Simulation summary

compound	space group	case	lab value	functional	remark	V/N [Å3/atom]
VNbS4	Cmmm	-	-	DFT-PBE	-	19.1
In4Al2N3As3	Pmm2	-3% biaxial strain in the (001) plane	-	MACE-MPA-0 (machine-learned potential)	doubtful: it relaxed to a cell whose proportions differ from the given one's by over 8%	19.1
HfWO4	Cmmm	-1% equibiaxial strain in (001)	-	DFT-r2SCAN	-	11.9
Heusler TiCo2Sn	-	under 4.5 GPa	TiCo2Sn (Fm-3m) at ambient pressure: volume 14.02 Å³/atom (diffraction)	MACE-MPA-0 (machine-learned potential)	-	13.5
CrTiNbN3	P-3m1	P-3m1 ordering, 0% unlike pairs	-	PET-OMat-S (machine-learned potential)	-	9.8
AgCrS2	R3m	+1% equibiaxial strain in (0001)	unstrained AgCrS2 (R3m): volume 17.93 Å³/atom (4 K, diffraction)	PBE+U	-	19.3
BaPbO2S	P4/mmm	under 1.5 GPa	-	DFT-PBE	-	20.1
SnCSi2O8	C2	-	-	SevenNet-0 (machine-learned potential)	-	12.8
ordered Ta0.5Nb0.5C	R-3m	uniaxial strain ∥ [11-20]: +1%	-	DFT-PBEsol	-	11.0
MgGeO3	Cm	uniaxial strain ∥ [100]: -0.5%	unstrained MgGeO3 (C2/c): volume 10.88 Å³/atom (293 K, diffraction)	DFT-PBEsol	-	10.8
D022 VNi3	I4/mmm	at 6 GPa	VNi3 (I4/mmm) at ambient pressure: volume 11.14 Å³/atom (diffraction)	DFT-PBE	-	11.0
ordered Ge0.1875Si0.8125	Cm	uniaxial strain ∥ [100]: -2%	-	GFN1-xTB (tight binding)	-	22.1